TbTe (Fm-3m): theory against experiment

Lattice constant a
- expt.: 6.115 Å (NaCl type, 298 K)
- expt.: 6.101 Å (NaCl type)
- expt.: 6.102 Å (diffraction)
- calculated, PBEsol: 6.148 Å

Volume
- expt.: 28.51 Å³/atom (diffraction)
- calculated, MACE-MPA-0 (machine-learned potential): 29.47 Å³/atom
- calculated, r2SCAN: 29.34 Å³/atom
- calculated, r²SCAN+rVV10: 29.03 Å³/atom
- calculated, PBEsol: 28.19 Å³/atom
- calculated, PBE: 29.53 Å³/atom

Formation energy
- expt.: -340 kJ/mol, or -1.762 eV/atom (formation enthalpy, powder, 298 K, EMF of concentration cells)
- calculated, PBE: -1.311 eV/atom
- calculated, PBEsol: -1.366 eV/atom
- calculated, r²SCAN+rVV10: -1.559 eV/atom
- calculated, r2SCAN: -1.542 eV/atom